Compound	Space group	System	Functional	Remark	Computed E_g^dir [eV]	experiment
GeLi2O3	Cmc2_1	-	HSE06+D3	-	5.87	optical gap 6.0 eV
rock-salt CaO	Fm-3m	geometry optimized with r2SCAN	r2SCANh	-	5.48	smallest direct gap 6.88 eV (NaCl structure, 2 K, at X)
AgBiP2S6	P-1	geometry from r2SCAN plus rVV10 nonlocal correlation	DD-r2SCANH with spin-orbit coupling	-	1.96	band gap 1.7 eV (powder, 295 K, diffuse reflectance)
AuI	P42/ncm	-	HSE06+D3	-	2.79	-
B15Na	Imma	at the HSE06 geometry	QSGW	-	1.00	-
NaAsS2	P21/c	on the r2SCAN structure	HISS	-	2.25	band gap 2.23 eV
Nb2S11Tl4	P-1	-	optB86b-vdW	-	1.18	-
Gd2CuO4	I4/mmm	-	DFT-r2SCAN	-	0.96	-
zinc-blende InSb	-	geometry from r2SCAN plus rVV10 nonlocal correlation	r2SCAN0	-	1.13	band gap 0.17 eV (sphalerite, 300 K, direct)
LBO (B3LiO5)	-	-	RPBE	it relaxed far from the starting structure	6.47	band gap 7.75 eV (298 K, direct)
Br5Nb	P-1	geometry from r2SCAN plus rVV10 nonlocal correlation	CAM-B3LYP	-	5.25	-
Cl7Nb3Se5	P2_1/m	-	DFT-r2SCAN	-	1.36	band gap 1.49 eV (monoclinic, 300 K)
double perovskite Ca2InNbO6	-	-	B3LYP	-	5.46	-
α-GaN	-	geometry optimized with r2SCAN	G0W0 from r2SCAN	-	3.50	band gap 3.39 eV (2H, 300 K)
perovskite EuO3Ti	Pm-3m	geometry optimized with r2SCAN	HISS	-	1.15	-
Rb3Sb2Br9	P-3m1	-	DFT-PBE	-	1.93	optical gap 2.48 eV (at an unstated temperature)
Li2In2GeSe6	Cc	on the r2SCAN+rVV10 structure	HISS	-	2.48	band gap 2.3 eV
alpha-F3Ga	-	-	HSEsol	-	7.76	band gap 9.8 eV
corundum-type Mg4Nb2O9	-	-	HSEsol	-	5.39	-
palmierite-type Ba3O8V2	-	geometry optimized with r2SCAN	PBE0	-	6.33	optical gap 3.57 eV (powder, diffuse reflectance edge)
EuO4W	I4_1/a	-	HSE06+D3	D3 may have made this false	1.99	-
B1 CaTe	-	-	r2SCANh	-	3.63	-
LiGaSe2	Pna21	-	DFT-HSE06	-	3.17	band gap 3.66 eV (at 80 K, from the optical absorption edge, on a single crystal)
defect chalcopyrite ZnGa2S4	I-4	-	PBE+D3	-	2.39	-
GaTe2Tl	I4/mcm	-	PBE0	-	1.61	-
Sr2Si5N8	Pmn21	on the r2SCAN structure	LC-ωPBE	-	9.76	optical gap 4.4 eV (approximate, reflection spectrum)
Li2PbGeS4	I-42m	on the r2SCAN structure	QSGW with the vertex	-	3.90	-
SiP2O7	Pa-3	-	r2SCAN0	-	9.35	-
chalcopyrite As2CdSi	I-42d	geometry optimized with r2SCAN	B3LYP	-	1.61	band gap 1.6 eV
BaCuFTe	P4/nmm	geometry optimized with r2SCAN	LC-ωPBE	-	6.23	band gap 2.3 eV
MnNb2O6	Pbcn	-	r2SCAN0	-	5.01	-
O3ScSm	Pnma	geometry optimized with r2SCAN	HISS	4f levels left out	7.16	O3ScSm (Pnma): band gap 5.55 eV (film, ellipsometry)